| Compound | Space group | Case | Method | Remark | Result | expt. |
|---|---|---|---|---|---|---|
| AlGaZn2 | Pmma | - | HSE06 | - | average DOS within approximately ±0.2 eV of the Fermi level 0.266 states/eV per atom | - |
| Sn4SeS3Te4 | Cm | +3.6% [010]/[100] shear strain | rev-vdW-DF2 | - | calculated band gap Eg 0.00 eV | - |
| AlAuTi2 | I4/mmm | - | LDA | - | formation enthalpy -0.51 eV/atom | - |
| Co5Ti3 | Cmmm | +1% [001] uniaxial strain, lateral dimensions fixed | BEEF-vdW | - | magnetization M 0.11 μB per atom | - |
| PdTe5 | C2/m | biaxially strained by +2% in the (001) plane | r²SCAN | - | a 8.131 Å; b-axis length 4.187 Å; cell parameter along the c axis 10.79 Å; mass per unit volume 6.739 g cm⁻³; average nearest-neighbor distance 2.813 Å; min. Te–1NN distance 2.702 Å | - |
| Hf2CrMn | Fm-3m | -3% uniaxial strain along [111] | LDA | - | average DOS within approximately ±0.2 eV of the Fermi level 1.409 states/eV per atom; Fermi velocity averaged over the Fermi surface 3.384 10⁵ m/s; spin polarization near EF -39.78 %; maximum spin magnetic moment on a single atom 1.328 Bohr magnetons; E_strain 6.283 meV per atom; uniaxial tensile stress (negative in compression) -3.936 GPa | - |
| WYAs3 | P2_1/m | biaxially strained by -1% in the (001) plane | r²SCAN | - | a 7.290 Å; b-axis length 4.235 Å; cell parameter along the c axis 10.10 Å; mass per unit volume 5.551 g cm⁻³; average nearest-neighbor distance 2.492 Å; min. W–1NN distance 2.358 Å | - |
| PdPtCo3 | R3m | spin-polarized, FM | AM05 | - | average DOS within approximately ±0.4 eV of the Fermi level 1.107 states/eV per atom; spin polarization near EF -66.42 %; maximum spin magnetic moment on a single atom 1.889 Bohr magnetons | - |
| HfFeNi6 | P4/mmm | +2% uniaxial strain along [001] | OFR2 | - | magnetization M 0.61 μB per atom | - |
| C4H3N3 | Pc | at 3 GPa | rVV10 | without LO-TO splitting | maximum zone-center phonon frequency (no LO-TO splitting) 3210 cm-1 | - |
| Ni2Pd2TiHf2Sb4 | Pm | under 8 GPa | r2SCAN-L | - | average DOS within approximately ±0.4 eV of the Fermi level 0.376 states/eV per atom | - |
| IrBa | R-3m | - | HSE06 | doubtful: it includes the strain energy of another functional's geometry | formation enthalpy -0.23 eV/atom | - |
| Ba6SnO8 | Fm-3m | - | WC | doubtful | directional harmonic mean hole mass ⟨1/mh*⟩⁻¹ 1.039 m_e | - |
| γ′-AlPt3 | - | biaxially strained by +2% in the (111) plane | LAK | - | cell volume per atom 15.5 Å³/atom | - |
| CsRb2RhO4 | I-4m2 | - | mBEEF | - | maximum spin magnetic moment on a single atom 0.927 Bohr magnetons | - |
| Pd2Ta2GeSi | Pmc2_1 | - | MACE-MPA-0 (machine-learned potential) | - | cell volume per atom 15.3 Å³/atom | - |
| Cu2SiSe3 | Cm | - | r²SCAN | - | average DOS within approximately ±0.4 eV of the Fermi level 0.117 states/eV per atom | - |
| CdZnBa2 | Imm2 | - | PBEsol | doubtful | average DOS within approximately ±0.2 eV of the Fermi level 0.922 states/eV per atom | - |
| InAu8 | I4/mmm | -2.25% [110] uniaxial strain, lateral dimensions fixed | PBEsol | doubtful | average DOS within approximately ±0.2 eV of the Fermi level 0.323 states/eV per atom | - |
| Al2B4As3PSb2 | Cm | +3% uniaxial strain along [010] | HSE06 | - | conduction-band effective mass 0.33 m_e | - |
| CoPd2Sc | P4/mmm | - | PBEsol | - | frequency of the lowest Γ-point optical mode (negative values denote imaginary frequencies) 132.2 cm-1 | - |
| Tl2AuTi | P4/mmm | - | PBEsol | - | cell volume per atom 19.9 Å³/atom | - |
| HfCaS3 | R-3 | - | vdW-DF2 | doubtful: it includes the strain energy of another functional's geometry | formation enthalpy -2.08 eV/atom | - |
| zinc-blende CdSe | F-43m | +1.5% uniaxial strain along [111] | PBEsol | - | conduction-band effective mass 0.05 m_e | CdSe (F-43m): electron mass = 0.119 m_e (film, doped, 10.5 nm, 4.2 K, cyclotron resonance) |
| Ag4CuCl5 | R3m | +0.8% biaxial strain in the (0001) plane | PBEsol | - | calculated band gap Eg 0.27 eV | - |
| CuGe2P3 | Cc | - | PET-MAD-S 1.6 (machine-learned potential) | - | bulk modulus B 76 GPa | CuGe2P3 (E1, F-43m): bulk modulus = 86.7 GPa |
| GaInNSb | P3m1 | - | PBEsol | doubtful | Fermi velocity averaged over the Fermi surface 3.941 10⁵ m/s | - |
| HgZnMg4As4 | P3m1 | uniaxial [0001] strain of -4.5% | r²SCAN | - | onset of the high-absorption region (α ≥ 10/μm) 1.712 eV; 589 nm reflectivity 40.28 %; refractive index at 589 nm 4.157; imaginary refractive index (589 nm) 1.117; refractive index at 193 nm 1.145; imaginary refractive index (193 nm) 2.593 | - |
| Co4FeMn3 | P4/mmm | - | PET-OMat-S (machine-learned potential) | - | bulk modulus B 162 GPa | - |
| C8H10ClN3O | P-1 | under 0.5 GPa | r2SCAN+D3(BJ) | - | frequency of the lowest Γ-point optical mode (negative values denote imaginary frequencies) 49.46 cm-1 | - |
| IrRuMoO6 | P3m1 | (0001) plane strained biaxially by -3.6%, remaining dimensions unchanged | LDA | - | magnetization M 0.18 μB per atom | - |
| Pb2AgAu2Pd3 | Amm2 | in the unit cell of Ni3Au2AgPb2 | r²SCAN | - | average nearest-neighbor distance 2.768 Å; d_avg (Pd site to first-shell neighbours) 2.826 Å | - |